Computed values

In4GaP2Sb3 (R3m, #160), +0.8% uniaxial strain along [0001]; DFT-PBE; V/N 31 Å³ per atom
Ni4GeSi3 (Amm2, #38), -0.75% biaxial strain in the (001) plane; DFT-PBEsol; V/N 12 Å³ per atom
HfSiO4 (hafnium orthosilicate) (I-4m2, #119), +1.5% biaxial strain in the (001) plane; DFT (LDA); V/N 11 Å³ per atom [expt.: unstrained HfSiO4 (I41/amd): volume 10.73 Å³/atom (diffraction)]
rock-salt SnS (Fm-3m); RPBE; V/N 26 Å³ per atom [expt.: volume 24.39 Å³/atom (diffraction)]
Ti2PtAg (P4/mmm, #123); DFT-PBEsol; V/N 16 Å³ per atom
PdPtTe2 (P-3m1), +2.4% uniaxial strain along [1-100]; PET-OMAD-S (machine-learned potential); V/N 21 Å³ per atom
bct C (I4/mmm); DFT (LDA); V/N 6 Å³ per atom [expt.: C (Fd-3m): volume 5.67 Å³/atom (diffraction)]
Hf2Ta3CrC6 (Cm, #8); MACE-MPA-0 (machine-learned potential); V/N 11 Å³ per atom
TaWMoN3 (R3), +0.75% biaxial strain in the (0001) plane; optB88-vdW; V/N 11 Å³ per atom
Al3As2Sb (P3m1, #156); SevenNet-l3i5 (machine-learned potential); V/N 26 Å³ per atom
In2GaTe2Se (Immm, #71); PET-MAD-S 1.6 (machine-learned potential); V/N 27 Å³ per atom
La2ScAlO6 (Fm-3m, #225); DFT-PBEsol; V/N 12 Å³ per atom
ScZnGaO4 (R3m); DFT-PBEsol; V/N 12 Å³ per atom
Cu2In2S3Se (C2, #5); DFT-PBEsol; V/N 22 Å³ per atom
Al5B2P7 (Imm2), +1.5% biaxial strain in the (001) plane; PET-OMat-S+D3(BJ) (machine-learned potential); V/N 18 Å³ per atom
Ga2PAs (R3m, #160); SevenNet-0 (machine-learned potential); V/N 22 Å³ per atom
ZnHgSeTe (R3m, #160); PBE+D3; V/N 29 Å³ per atom
BaEu2MoO6 (Fm-3m, #225); PBE+U; V/N 17 Å³ per atom
cubic trivanadium silicide, at 8 GPa; DFT (LDA); V/N 12 Å³ per atom [expt.: V3Si (Pm-3n) at ambient pressure: volume 13.03 Å³/atom (diffraction)]
CrNbCN (R3m, #160); DFT-PBE; V/N 10 Å³ per atom
ScAgO2 (P63/mmc, #194); DFT-PBEsol; V/N 14 Å³ per atom
In2PSb (P3m1, #156), -0.5% biaxial strain in the (0001) plane; DFT (LDA); V/N 29 Å³ per atom
hcp metallic lithium, +1% uniaxial strain along [11-20]; MEAM (force field); V/N 21 Å³ per atom [expt.: unstrained Li (P63/mmc): volume 21.34 Å³/atom (78 K, diffraction)]
Ge4S2SeTe (Pm, #6), +2% biaxial strain in the (001) plane; DFT (LDA); V/N 22 Å³ per atom